Experimentally, NaBrO3 (P213) has a formation enthalpy of -334.1 kJ/mol (298.15 K, National Bureau of Standards evaluation of thermochemical measurements).
Task: estimate the r2SCAN0 result for NaBrO3 (P213, no. 198).
Answer: heat of formation -0.54 eV per atom

When ZrO2 (monoclinic, P21/c) is measured, the highest zone-centre phonon is 753 cm⁻¹ (powder, Raman spectroscopy).
Q: What does DFT (r2SCAN) give for cubic ZrO2 (remark: without LO-TO splitting)?
A: The top zone-centre optical mode is 574 cm-1.

Experiment gives Ce3Al (P63/mmc) a formation enthalpy of -108 kJ/mol (powder, 300 K, direct isoperibol calorimetry).
Q: What does B3LYP give for Ce3Al (P63/mmc)?
A: The heat of formation is -0.29 eV per atom.

Q: What does DFT (r2SCAN) give for rhombohedral CsGeCl3 (R3m, no. 160)?
A: The volume per atom is 32.9 Å³ per atom.

Q: What does rVV10 give for orthorhombic OsB2?
A: The heat of formation is -0.15 eV per atom.

Experimentally, PrRu4P12 (Im-3) has a bulk modulus of 207 GPa (give or take 12, at room temperature, by x-ray diffraction under pressure, on a powder).
Task: estimate the r2SCAN+D4 result for skutterudite PrRu4P12.
Answer: compression modulus 179 GPa

When Sn3N4 (Fd-3m) is measured, the shear modulus is 64 GPa (γ, spinel, nanoindentation).
Q: What does r2SCAN+D3 give for γ-Sn3N4?
A: The aggregate shear modulus is 108 GPa, the Young's modulus of a randomly oriented polycrystal is 274 GPa, the effective isotropic Poisson ratio is 0.263, the elastic stiffness c11 is 288 GPa, the elastic stiffness c12 is 145 GPa and the elastic stiffness c13 is 145 GPa.

Q: What does rev-vdW-DF2 give for the Ce-Ni-Al compound CeNi2Al3 (P6/mmm, no. 191)?
A: The heat of formation is -0.60 eV per atom.

Q: What does DFT-PBE give for Mn2Al3Si3O11(OH)3 (P21/m, no. 11)?
A: The lattice parameter a is 8.762 Å, the unit cell dimension b is 5.811 Å, the lattice constant c is 9.774 Å and the unit-cell angle β is 109.48 deg.

Measurements on SbSBr (Pnma) find a = 8.26, b = 3.97, c = 9.79 Å (diffraction, on the paper's own axes).
Task: estimate the optB88-vdW result for SbSBr (Pnma, no. 62).
Answer: lattice parameter a 8.344 Å, unit cell dimension b 3.984 Å and lattice constant c 9.873 Å

Q: What does DFT (LDA) give for the cesium terbium cadmium selenide CsTbCdSe3 (Cmcm, no. 63)?
A: The heat of formation is -1.38 eV per atom.

Experiment gives PbWO4 (I41/a) a = 5.445, c = 12.05 Å (diffraction).
Q: What does r2SCAN+D3 give for stolzite (PbWO4) (remark: D3 may have made this false)?
A: The lattice parameter a is 5.462 Å and the lattice constant c is 11.954 Å.

Task: estimate the B3LYP result for the barium zinc fluoride BaZnF4 (Cmc21, no. 36).
Answer: electronic dielectric constant 2.28

Q: What does hybrid DFT (HSE06) give for Bi3O4Cl (C2/c, no. 15)?
A: The calculated direct gap Eg^dir is 3.71 eV.

Task: estimate the DFT-PBEsol result for half-Heusler ErPdSb (remark: 4f levels left out).
Answer: calculated direct gap Eg^dir 0.95 eV

When BaSnS2 (P21/c) is measured, a = 6.092, b = 12.162, c = 6.246 Å (monoclinic, P21/c setting, powder XRD, on the paper's own axes).
Q: What does hybrid DFT (HSE06) give for the barium tin sulfide BaSnS2 (P21/c, no. 14)?
A: The lattice parameter a is 6.125 Å, the unit cell dimension b is 12.358 Å, the lattice constant c is 6.300 Å and the unit-cell angle β is 95.35 deg.

Experimentally, Zr5Si3 (P63/mcm) has a formation enthalpy of -146.7 kcal/mol (298 K).
Task: estimate the PET-OMat (a learned potential that was trained on PBE), at its own relaxed structure and not DFT's result for D88 Zr5Si3.
Answer: heat of formation -0.82 eV per atom

Q: What does optB88-vdW give for B19 TiPt (Pmma)?
A: The heat of formation is -0.96 eV per atom.

In experiments on AuTeI (P21/c), a = 7.313, b = 7.624, c = 7.255 Å (crystal structure determination, on the paper's own axes).
Task: estimate the rev-vdW-DF2 result for AuTeI (P21/c, no. 14).
Answer: lattice parameter a 7.190 Å, unit cell dimension b 7.672 Å, lattice constant c 7.404 Å and unit-cell angle β 105.64 deg

When FeWO4 (P2/c) is measured, the formation enthalpy is -1155 kJ/mol, or -1.9951 eV/atom (298 K).
Task: estimate the BEEF-vdW, with its ensemble's spread result for wolframite-type FeWO4.
Answer: heat of formation -1.80 eV per atom

In the lab, PbF2 (Fm-3m) shows a = 5.931 Å (fluorite).
Q: What does rev-vdW-DF2 give for β-PbF2?
A: The lattice parameter a is 5.951 Å.

Q: What does revPBE give for CaWO4 (I41/a)?
A: The top Γ-point phonon frequency ν_max with the long-range dipole-dipole (LO-TO) correction is 886 cm-1.

Measurements on Co3O4 (Fd-3m) find a bulk modulus of 190 GPa.
Task: estimate the r2SCAN+U, Reuss's bound at 300 K result for cubic Co3O4.
Answer: compression modulus 208 GPa

Task: estimate the revPBE+D3 result for Ti2GaN MAX phase.
Answer: aggregate shear modulus 128 GPa, Young's modulus of a randomly oriented polycrystal 310 GPa, effective isotropic Poisson ratio 0.212, elastic stiffness c11 339 GPa, elastic stiffness c12 87.9 GPa and elastic stiffness c13 109 GPa

In experiments on Mg2Si (Fm-3m), the shear modulus is 47.6 GPa (Voigt average from measured stiffnesses), the Young's modulus is 120 GPa (antifluorite), the Poisson's ratio is 0.18, the C11 is 121 GPa (single crystal, 298 K, adiabatic) and the C12 is 22 GPa.
Task: estimate the revPBE result for Mg2Si (Fm-3m).
Answer: aggregate shear modulus 44.3 GPa, Young's modulus of a randomly oriented polycrystal 104 GPa, effective isotropic Poisson ratio 0.168, elastic stiffness c11 113 GPa, elastic stiffness c12 21.3 GPa and elastic stiffness c13 21.3 GPa

Task: estimate the PBE0 result for the lanthanum magnesium titanium oxide La2MgTiO6 (P21/c, no. 14) (using the r²SCAN-relaxed structure).
Answer: calculated band-gap energy 5.70 eV

When Rb2CuCl4 (Cmce) is measured, the volume is 28.70 Å³/atom (diffraction).
Q: What does r2SCAN0 give for the rubidium copper chloride Rb2CuCl4 (Cmce, no. 64)?
A: The volume per atom is 28.6 Å³ per atom.

Task: estimate the vdW-DF2 result for cubic perovskite CsCaCl3.
Answer: heat of formation -2.64 eV per atom

Q: What does r2SCAN+D3 give for A15 Mo3Si (Pm-3n)?
A: The compression modulus is 274 GPa.

Experimentally, ZnF2 (P42/mnm) has a highest zone-centre phonon of 522 cm⁻¹ (polarized Raman scattering at room temperature).
Task: estimate the DFT (r2SCAN) result for rutile ZnF2 (P42/mnm) (remark: without LO-TO splitting).
Answer: top zone-centre optical mode 521 cm-1

Task: estimate the vdW-DF3-opt2 result for cubic antiperovskite MgNi3C.
Answer: volume per atom 10.9 Å³ per atom

Experimentally, BP (F-43m) has a bulk modulus of 170 GPa (zincblende).
Task: estimate the SCAN result for cubic BP.
Answer: compression modulus 175 GPa